{"formula": "4H-ZnS", "case": "uniaxial strain ε = -1.2% along [11-20]", "xc": "AM05", "energy difference ΔE with respect to the unstrained lattice [meV per atom]": 0.878, "applied uniaxial stress (σ > 0 for tension) [GPa]": -1.160}
{"formula": "Sc3ZrCu2", "sg": "P4/mmm, no. 123", "xc": "r²SCAN+D3(BJ)+SOC", "enthalpy of formation [eV atom⁻¹]": -0.19}
{"formula": "ordered LuBr0.5Cl0.5I2", "sg": "Pm, no. 6", "xc": "rVV10", "remark": "doubtful", "mh* (harmonic average over directions) [m_e]": 0.568}
{"formula": "CsRbNaAlH6", "sg": "F-43m", "case": "+1% biaxial strain in the (001) plane", "xc": "HISS", "calculated minimum direct band gap [eV]": 4.099}
{"formula": "Sr3MgO", "sg": "Pm-3m, no. 221", "xc": "SevenNet-0 (machine-learned potential)", "cell volume per atom [A^3/atom]": 29.5}
{"formula": "Al2Te3", "sg": "P3m1", "xc": "PET-MAD-S 1.6+D3(BJ) (machine-learned potential)", "cell volume per atom [A^3/atom]": 29.3}
{"formula": "Cu4Si", "sg": "I4/m", "case": "+2.25% uniaxial strain along [001], other dimensions held", "xc": "OFR2", "electronic DOS in a window of about ±0.2 eV centered on the Fermi energy [states/eV per atom]": 0.266, "energy difference ΔE with respect to the unstrained lattice [meV per atom]": 3.421, "applied uniaxial stress (σ > 0 for tension) [GPa]": 4.466}
{"formula": "ordered In0.5Al0.5Sb", "sg": "C222, no. 21", "xc": "MACE-MPA-0 (machine-learned potential)", "cell volume per atom [A^3/atom]": 26.1}
{"formula": "AlGaNP", "sg": "P1, no. 1", "case": "uniaxial strain ε = +0.75% along [100]", "xc": "PBEsol", "cell volume per atom [A^3/atom]": 15.2}
{"formula": "ordered Sc2Mo0.5W0.5N4", "sg": "F222, no. 22", "xc": "MACE-MPA-0+D3(BJ) (machine-learned potential)", "speed of sound (shear waves, polycrystal) [km/s]": 2.847, "Debye temperature from elastic constants [K]": 407.7}
{"formula": "LuTaO4", "sg": "Cmcm, no. 63", "experimental value": "LuTaO4 (P2/c): volume 11.92 Å³/atom (diffraction)", "xc": "PBEsol", "cell volume per atom [A^3/atom]": 15.5}
{"formula": "Cu2Ga3", "sg": "P-3m1, no. 164", "case": "uniaxial [0001] strain of +2.25%, laterally clamped", "xc": "HSE06", "electronic DOS in a window of about ±0.2 eV centered on the Fermi energy [states/eV per atom]": 0.327, "energy difference ΔE with respect to the unstrained lattice [meV per atom]": 3.652, "applied uniaxial stress (σ > 0 for tension) [GPa]": 3.365}